When Mn3Sn (P63/mmc) is measured, the ordered moment is 2.54 μB (single crystal, for Mn, single-crystal neutron diffraction at 300 K). PBEsol+SOC predicts that Mn3Sn (Fm-3m) (remark: not the ground state) has a density of states N(E) averaged over approximately E_F ± 0.2 eV of 1.230 states/eV per atom, a maximum site-projected spin moment of 2.566 μB and a magnitude of the largest atomic orbital magnetic moment of 0.016 μB. LDA gives InGaBi2 (C2/m) (+0.8% biaxial strain in the (001) plane) a density of states N(E) averaged over approximately E_F ± 0.2 eV of 0.398 states/eV per atom. PET-MAD-S 1.6 (machine-learned potential) gives Hg3Cd5S7Se (P3m1) (remark: without LO-TO splitting) an ω_max(Γ) of 290 cm^-1. r²SCAN gives Ca4H6BrCl (C2/m) (remark: doubtful) an average electron effective mass of 0.60 m_e. GGA-PBEsol predicts that Sc2NiAlO6 (R3) has an enthalpy of formation of -2.7 eV per atom. SOGGA gives ZnMnAsO (P4/nmm) (up-down-up-down spin configuration) a maximum site-projected spin moment of 3.735 μB and an energy relative to the ferromagnetically initialized state of -66.03 meV per Mn atom. HSE predicts that rhombohedral Lu6MoO12 (R-3) has a calculated VBM–CBM gap of 3.6 eV. When Mn2CoIn (F-43m) is measured, the saturation moment per atom is 0.475 μB (polycrystal, 5 K, SQUID). GGA-PBEsol gives Mn2CoIn (F-43m) (remark: doubtful) a magnetization M of 0.5 μB/atom. HSE gives bismuth tungstate (C2/m) ((100) in-plane biaxial strain of -3%) a calculated VBM–CBM gap of 3.0 eV. r²SCAN+D3(BJ) predicts that TaHf2S2Se4 (Cm) has an enthalpy of formation of -1.4 eV per atom. vdW-DF-C09 gives Zr4C3O (R-3m) a calculated VBM–CBM gap of 0.0 eV. vdW-DF-cx gives Zr4LiC2Bi (P-6m2) an average volume per atom of 19 Å3/atom.